compound; symmetry; case; functional; remark; V/N [Å^3/atom]; experiment
trigonal BaPtBiO6; No. 162; -; SevenNet-l3i5 (machine-learned potential); -; 16.9; -
hexagonal Zr4GaSiC2; No. 187; -; r²SCAN; -; 16.6; -
hexagonal Mo4SiC2P; No. 187; -; rVV10; -; 13.1; -
tetragonal Hf2N; No. 136; -; PET-MAD-S 1.6 (machine-learned potential); -; 15.3; -
NbMoCu3Al3; Pmm2; -2.4% uniaxial strain along [001]; PET-OMAD-S (machine-learned potential); -; 14.1; -
SnSb6Te10; R-3m; -; r²SCAN+D3(BJ)-ATM; -; 32.9; -
rhombohedral SiSb3; No. 166; -; SCAN+rVV10; -; 27.0; -
tetragonal SrHF; No. 129; -; SevenNet-l3i5 (machine-learned potential); -; 16.4; -
monoclinic PdCo2Pt5Ni2; No. 10; -2% strain applied along the [100] axis; EAM (force field); -; 13.2; -
hexagonal DyFe3B2; No. 191; -; r²SCAN; doubtful; 11.4; -
UAu2B2C; I4/mmm; -; GGA-PBEsol; -; 13.3; -
Ba2IrO4; P4/mmm; -; SevenNet-0 (machine-learned potential); -; 20.1; -
trigonal B4NP2As; No. 156; -; PET-OMAD-S (machine-learned potential); -; 10.7; -
monoclinic YNi7Al4; No. 6; -; HSE; -; 13.0; -
hexagonal CuZnAs; No. 186; ε_biax = -1.5% in the (11-20) plane; SevenNet-0 (machine-learned potential); -; 17.9; -
MgBeZn2Te4; P3m1; -; r²SCAN0; -; 28.0; -
tetragonal CoNi3; No. 139; -; r²SCAN; -; 10.5; -
CoPt3Ni4; Imm2; +1% biaxial strain in the (100) plane; r²SCAN; -; 12.7; -
Al; Fm-3m; -; GGA-PBEsol; -; 16.2; volume 16.41 Å³/atom (diffraction)
hexagonal ZrTaGaC; No. 187; -; GGA-PBEsol; -; 15.2; -
tetragonal Al3B2P5; No. 119; -; r²SCAN; -; 16.7; -
rhombohedral Cd2Zn3S2Te3; No. 160; ε_biax = -1% in the (0001) plane; GGA-PBEsol; -; 26.3; -
B2 SnTe; -; under an applied pressure of 2 GPa; WC; -; 26.8; SnTe (Fm-3m) at ambient pressure: volume 31.45 Å³/atom (diffraction)
Sc6TeSe; Amm2; -; GGA-PBEsol; -; 21.6; -